Simulation summary

Within rev-vdW-DF2, a sheet of Ge2PBr [Pmn21] (1 layer) is found to have a theoretical E$_{g}$^dir of 1.222 eV. Neutral interstitial C in tin monocarbide (SnC) [P6$_{3}$mc] (supercell size: 36 atoms, chemical potential limit: Sn-rich) was studied in rVV10 (remark: doubtful: it includes the strain energy of another functional's geometry), where its E$_{form}$ equals 3.58 eV. Within GGA-PBE, the (111) surface plane of AuCu3-type YIn$_{3}$ (d$_{slab}$ = 5.4 Å) is found to have a γ$_{surf}$ of 0.72 J m⁻². Within GGA-PBEsol, neutral interstitial O in β-tin elemental silicon (periodic cell with 32 atoms) is found to have a max. displacement of host atoms of 0.460 Å. the iron rhodium silicide FeRhSi [P-62m] was studied in SevenNet-l3i5 (machine-learned potential), where its Hill-averaged shear modulus G$_{H}$ equals 45.81 GPa, its polycrystalline Young's modulus (Hill) equals 125.7 GPa, its C$_{11}$ equals 252.7 GPa, its C$_{12}$ equals 158.9 GPa, its C$_{13}$ equals 143.8 GPa and its C$_{33}$ equals 155.8 GPa. Within PBEsol+D3(BJ), the (010) surface plane of In$_{2}$GaAl$_{3}$P$_{3}$As$_{3}$ [Cm] (d$_{slab}$ = 12.1 Å) is found to have a conduction band minimum below the vacuum level of 4.13 eV. Within GGA-PBEsol, the (10-10) surface plane of Li-Ag compound LiAg [R-3m] (d$_{slab}$ = 6.8 Å) is found to have a WF of 3.40 eV. A two-dimensional (2D) nanosheet of BiSbSe$_{2}$I$_{2}$ [P2$_{1}$/m] (thickness of 2 layers) was studied in PBE+D3(BJ), where its directionally averaged hole effective mass (harmonic mean) equals 2.486 m_0. Within RPBE, the (001) surface plane of tetragonal molybdenum(IV) oxide (d$_{slab}$ = 7.9 Å) is found to have a WF of 3.62 eV. As measured, MoO2 (P21/c) has a work function of 5.9 eV (photoemission spectroscopy). The (110) surface of Ta2N [I41/amd] (6.2 Å film) was studied in DFT-LDA, where its WF equals 3.50 eV. Within r2SCAN+D3(BJ), a two-dimensional (2D) nanosheet of GeCrTe$_{3}$ [R-3] (1 monolayer) is found to have a conduction band minimum below the vacuum level of 4.45 eV. Within r2SCAN meta-GGA, the (10-10) surface plane of hafnium orthosilicate (HfSiO$_{4}$) [P6$_{3}$mc] (d$_{slab}$ = 5.1 Å) is found to have a mean nearest-neighbor separation of 1.685 Å, a geometric slab thickness excluding atomic radii of 2.457 Å and a shortest interatomic distance of 1.616 Å. Within DFT-LDA, alpha-germanium monoselenide is found to have a theoretical E$_{g}$^dir of 0.649 eV. In the lab, it shows a smallest direct gap of 1.15 eV (single crystal, room-temperature absorption). MoSeTe [P-6m2] was studied in GGA-PBE, where its theoretical largest spacing between adjacent energy levels near the Fermi level equals 0.465 eV and its theoretical energy gap between occupied and unoccupied states equals 0.465 eV. The (001) surface of orthorhombic NaO4Cl [Cmcm] (10.7 Å film) was studied in PW91, where its VBM depth below vacuum equals 7.34 eV. Within PW91, the (010) surface plane of tantalum tungsten silicide TaWSi$_{4}$ [Cmmm] (d$_{slab}$ = 8.0 Å) (remark: doubtful: it includes the strain energy of another functional's geometry) is found to have a γ$_{surf}$ of 2.09 J m⁻².